Compound & Space group & Case & Method & Remark & Result & expt. \\
\hline
trigonal H$_{2}$NiO$_{2}$ & P$\bar{3}$m1 & -0.75% (0001) biaxial strain & LDA+U & - & largest spin moment on one atom 1.668 μB; energy relative to the unstrained cell 0.764 meV/atom; mean in-plane stress, positive in tension -2.047 GPa & unstrained H2NiO2 (beta, brucite type, P-3m1): ordered moment 2 μB (powder, for Ni, neutron diffraction) \\
hexagonal GaP & - & +2% (10$\bar{1}$0) biaxial strain & HSE06@PBE & - & calculated band gap 1.88 eV & GaP (P63mc): band gap 2.19 eV (nanostructure, film, 10 K, photoluminescence excitation) \\
tetragonal NaAgHgTe$_{2}$ & P$\bar{4}$m2 & - & PBE0 & - & calculated band gap 1.09 eV & - \\
cubic CoPd & Pm$\bar{3}$m & - & DFT (r2SCAN) & - & density of states within about 0.2 eV of the Fermi level 0.746 states/eV per atom; mean Fermi velocity 4.096 10⁵ m/s; spin polarisation near the Fermi level -77.25 %; largest spin moment on one atom 2.187 μB & CoPd (phase not stated): ordered moment 1.97 μB (for Co, neutron diffraction) \\
ZrSnS$_{4}$ & - & two-dimensional crystal, +1% equibiaxial in-plane strain & WC & - & ionization energy 6.59 eV & - \\
monoclinic PdNi$_{3}$Ag$_{2}$Sn$_{2}$ & Pm & - & DFT (PBE) & - & volume 15.6 Å³/atom & - \\
orthorhombic Ag$_{2}$NiGeO$_{4}$ & Pmm2 & -2% (001) biaxial strain & PET-OMat-S (machine-learned potential) & doubtful: it relaxed to a cell whose proportions differ from the given one's by over 8% & volume 11.8 Å³/atom & - \\
orthorhombic Li$_{2}$Si$_{2}$O$_{5}$ & Ccc2 & +3% (001) biaxial strain & DFT (PBEsol) & - & volume 11.9 Å³/atom & unstrained Li2Si2O5 (Ccc2): volume 11.23 Å³/atom (293 K, diffraction) \\